{"formula": "CsAgO", "sg": "I4/mmm, no. 139", "case": "initially I4/mmm", "xc": "PBEsol", "volume [Å³ per atom]": 26.3, "lab value": "volume 26.96 Å³/atom (diffraction)"}